trirutile magnesium tantalate by rMS-RPBEl -> volume 12 Å³/atom; vs experiment: volume = 11.38 Å³/atom (diffraction)
Sn2In2STe4 (P-3m1) by HSE06 (remark: doubtful: it includes the strain energy of another functional's geometry) -> formation enthalpy -0.3 eV per atom
orthorhombic CaAg₂La (Immm) by r2SCAN -> calculated energy gap 0.0 eV
WCu4 (I4/mmm) by r2SCAN -> formation enthalpy 0.2 eV per atom
KRbIn2As2O (Cm), +1.5% shear strain between [010] and [100] by r2SCANh -> calculated energy gap 1.7 eV
rhombohedral LiGeAs (R3m) by LDA -> DOS within ~0.4 eV of EF 0.121 states/eV per atom
hexagonal LaZnSi (P-6m2), under biaxial strain of +2% in the (0001) plane by PBEsol -> volume 22 Å³/atom
orthorhombic SnVGe₂ (Pmc2₁), lattice parameters set to SnSiGe₂ values by r2SCAN -> magnetic moment per atom 0.4 μ_B/atom